Q: What does DFT-PBEsol give for Cd2Al3InO8 (cadmium aluminum indium oxide) (R-3m, No. 166)?
A: The static dielectric constant is 10.4.

Task: estimate the r2SCAN+D3(BJ)-ATM result for FO3SeY (P2_1/m, No. 11) (+1.5% uniaxial deformation along [100]).
Answer: static dielectric constant 7.5

Q: What does DFT (r2SCAN) give for Ag3LiSSe3Ti (R3m, No. 160)?
A: The static dielectric constant is 15.1.

Q: What does DFT-PBEsol give for YScO4 (yttrium scandium oxide) (Cm, No. 8) (+2% (010) biaxial strain, out-of-plane dimension fixed)?
A: The static dielectric constant is 14.8.

Task: estimate the DFT-PBEsol result for SrCaCd4O6 (strontium calcium cadmium oxide) (C2, No. 5) (remark: doubtful).
Answer: static dielectric constant 20.5

Task: estimate the DFT-PBEsol result for AsCl4Rb (C2, No. 5).
Answer: static dielectric constant 8.8

Q: What does DFT-PBEsol give for In4AlP5 (indium aluminum phosphide) (I-4m2, No. 119) (remark: doubtful)?
A: The static dielectric constant is 13.5.

Q: What does DFT-PBEsol give for O8Pb6Si (F-43m, No. 216)?
A: The static dielectric constant is 11.7.

Task: estimate the DFT (r2SCAN) result for CsGaSe2 (cesium gallium selenide) (C2/c, No. 15) (at p = 0.5 GPa).
Answer: static dielectric constant 7.8

Q: What does DFT-PBEsol give for ferroelectric lithium metatantalate (R3c, No. 161) (-1.6% equibiaxial strain in (10-10))?
A: The static dielectric constant is 38.8.
Experimentally, unstrained LiTaO3 (R3c) has a static permittivity of 43 (300 K, at 1 MHz).

Q: What does r2SCAN+D3(BJ) give for α-quartz GeO2 (P3121) (+1.5% biaxial strain in the (0001) plane)?
A: The static dielectric constant is 5.9.
In the lab, unstrained GeO2 (P42/mnm) shows a static permittivity of 14.5 (single crystal, in the basal plane, infrared reflectance).

Q: What does DFT-PBEsol give for CaSnN2 (calcium tin nitride) (P4/nmm, No. 129) (remark: doubtful: two programs disagree under PBEsol)?
A: The static dielectric constant is 87.9.

Task: estimate the DFT-PBEsol result for Mg3HgSe4 (magnesium mercury selenide) (P-43m, No. 215).
Answer: static dielectric constant 9.8

Task: estimate the DFT-PBEsol result for BrCl5InLiNa2 (P1, No. 1).
Answer: static dielectric constant 6.5

Q: What does r2SCAN+D4 give for C2N4Si (Pn-3m, No. 224) (at p = 1 GPa)?
A: The static dielectric constant is 4.5.

Task: estimate the DFT-PBEsol result for BaAlGaSe4 (barium aluminum gallium selenide) (Ama2, No. 40).
Answer: static dielectric constant 9.5